{"compound": "rhombohedral Ni3In2Se2", "space_group": "R-3m", "system": "uniaxial strain ε = +1% along [1-100]", "method": "DFT-LDA", "density of electronic states g(E) within roughly 0.2 eV on either side of the Fermi level [states/eV per atom]": 0.542}
{"compound": "Sr2In6Ga", "space_group": "P-3m1", "method": "MACE-MPA-0 (machine-learned potential)", "GH [GPa]": 11.47, "VRH-averaged elastic modulus E [GPa]": 30.79, "C11 [GPa]": 46.65, "C12 [GPa]": 24.13, "C13 [GPa]": 25.60, "C33 [GPa]": 49.10}
{"compound": "rhombohedral Ga4NAs2P", "space_group": "R3m", "system": "P = 5 GPa", "method": "r2SCAN meta-GGA", "density of electronic states g(E) within roughly 0.2 eV on either side of the Fermi level [states/eV per atom]": 0.051}
{"compound": "InSiTe3", "system": "free-standing 2D crystal, strained +1.5% along both in-plane axes", "method": "HSEsol", "electron affinity (EA) [eV]": 4.44}
{"compound": "monoclinic C14H8S2", "space_group": "P21/c", "system": "P = 2 GPa", "method": "SCC-DFTB+LJ (tight binding)", "electron band mass [m_e]": 3.70}
{"compound": "CsNaBr2", "space_group": "P4/nmm", "system": "+1.5% biaxial strain in the (001) plane", "method": "r2SCAN meta-GGA", "electron band mass [m_e]": 0.37}
{"compound": "orthorhombic TiSiO4 (titanium orthosilicate)", "space_group": "Cmmm", "method": "DFT (PBEsol)", "formation enthalpy [eV/atom]": -2.93}
{"compound": "trigonal Zn6N", "space_group": "P-31m", "system": "at the lattice parameters of Cr6N", "method": "DFT (PBEsol)", "density of electronic states g(E) within roughly 0.2 eV on either side of the Fermi level [states/eV per atom]": 0.458}
{"compound": "tetragonal Zn2Cd2S3Se", "space_group": "P4/mmm", "method": "BEEF-vdW", "density of electronic states g(E) within roughly 0.2 eV on either side of the Fermi level [states/eV per atom]": 0.216}
{"compound": "triclinic C4H8N10S8", "space_group": "P-1", "method": "r2SCAN+D3(BJ)", "remark": "doubtful", "electron band mass [m_e]": 1.91}
{"compound": "tetragonal BaSrTe2", "space_group": "P4/mmm", "method": "vdW-DF-C09", "formation enthalpy [eV/atom]": -1.90}
{"compound": "rhombohedral Mg2RhAl3", "space_group": "R-3m", "system": "P = 15 GPa", "method": "PBEsol+DMFT", "largest long-lived d-shell local moment in the paramagnetic state [Bohr magnetons]": 0.000, "largest equal-time local magnetic moment of any d shell [Bohr magnetons]": 1.016, "mass enhancement m*/m": 1.015}
{"compound": "monoclinic MnRuPt2Ni2", "space_group": "P2/m", "method": "PBEsol+DMFT", "largest long-lived d-shell local moment in the paramagnetic state [Bohr magnetons]": 3.250, "largest equal-time local magnetic moment of any d shell [Bohr magnetons]": 3.490}
{"compound": "trigonal CsZnCoH6", "space_group": "P312", "method": "DFT-LDA", "remark": "without LO-TO splitting", "highest-frequency Γ mode without LO–TO splitting [1/cm]": 1944}
{"compound": "RhNi2Cu2Al5", "space_group": "P4mm", "system": "-1% biaxial strain in the (001) plane", "method": "r2SCAN meta-GGA", "mean atomic volume [Å³/atom]": 12.4}
{"compound": "monoclinic Hg3HfSe2Br6", "space_group": "P21/c", "system": "shear strain of +3.38% between the [100] and [010] directions", "method": "r2SCAN meta-GGA", "electron band mass [m_e]": 0.48}
{"compound": "CdN3", "space_group": "P21/c", "system": "at 12 GPa", "method": "HSE06+D3", "computed energy band gap [eV]": 0.94}
{"compound": "tetragonal Cu2Al", "space_group": "I4/mmm", "method": "HSE06 hybrid DFT", "computed energy band gap [eV]": 0.00}
{"compound": "monoclinic C2H4N2O2", "space_group": "P21/c", "method": "LAK", "electron band mass [m_e]": 1.20}
{"compound": "trigonal Mg4S2SeTe", "space_group": "P3m1", "system": "(0001) biaxial strain, ε = -2%", "method": "GW (G0W0 from PBE)", "computed smallest direct gap [eV]": 2.598}
{"compound": "bcc rubidium", "method": "DFT (PBEsol)", "mean atomic volume [Å³/atom]": 86.0, "lab value": "volume 88.14 Å³/atom (77 K, diffraction)"}
{"compound": "monoclinic Li2AgAsSeS3", "space_group": "Cm", "system": "(100) biaxial strain, ε = +2.4%", "method": "DFT (PBEsol)", "strain energy [meV/atom]": 4.687, "mean in-plane stress (negative in compression) [GPa]": 1.526}
{"compound": "cubic ZrMnIrGe", "space_group": "F-43m", "method": "HISS", "bulk modulus B0 [GPa]": 220}
{"compound": "tetragonal CoNi2Li", "space_group": "P4/mmm", "method": "PET-OMat-S (machine-learned potential)", "formation enthalpy [eV/atom]": 0.03}